Simulation summary

SrB6 (Pm-3m) | HSE06 | formation energy -0.48 eV/atom; vs expt.: formation enthalpy -50.4 kcal/mol (298 K)
L12 ScAl₃ | optB88-vdW | formation energy -0.49 eV/atom; vs expt.: formation enthalpy -174 kJ/mol (L12 ordered cubic, 300 K)
tetragonal SrC₂ (I4/mmm) | r2SCAN | formation energy -0.13 eV/atom; vs expt.: formation enthalpy -75 kJ/mol, or -0.259 eV/atom (298 K)
PtHg₂ (P4/mmm) | rVV10 | formation energy 0.00 eV/atom; vs expt.: formation enthalpy -44.4 kJ/mol (quoted)
Zr3Al (Pm-3m) | RPBE | formation energy -0.29 eV/atom
K2EuSiSe5 (P21/c) | r2SCAN | formation energy -1.28 eV/atom
Tl₂CdSnSe₄ (I-42m) | BLYP | formation energy -0.47 eV/atom
MnP-type PdGe (Pnma) | r2SCAN+rVV10 | formation energy -0.43 eV/atom
BaNd₂ZnO₅ (I4/mcm) | r2SCAN | formation energy -3.04 eV/atom
wurtzite-stannite Cu₂CdGeS₄ (Pmn2₁) | HSEsol | formation energy -0.55 eV/atom
KAsSe₂ (Cc) | optB88-vdW | formation energy -0.65 eV/atom
C16 CuAl₂ | rVV10 | formation energy -0.14 eV/atom; vs expt.: formation enthalpy -40.2 kJ/mol (θ)